Computed values

tetragonal In2AuAlSb4 (No. 115) by MACE-MPA-0 (machine-learned potential) (remark: without LO-TO splitting) → highest phonon wavenumber at q = 0 (without LO–TO splitting) 274 1/cm
tetragonal PbI2 (No. 136) by PBE (remark: without LO-TO splitting) → highest phonon wavenumber at q = 0 (without LO–TO splitting) 105 1/cm [experiment: PbI2 (layered hexagonal, P-3m1): highest zone-centre phonon = 94.1 cm⁻¹ (film, 300 K, Raman)]
TaNb4C5 (P-6m2) by PET-OMat-S (machine-learned potential) (remark: without LO-TO splitting) → highest phonon wavenumber at q = 0 (without LO–TO splitting) 635 1/cm
antiperovskite Cr3GaN, under biaxial strain of -3.6% in the (001) plane, other dimensions fixed by SevenNet-0 (machine-learned potential) (remark: without LO-TO splitting) → highest phonon wavenumber at q = 0 (without LO–TO splitting) 757 1/cm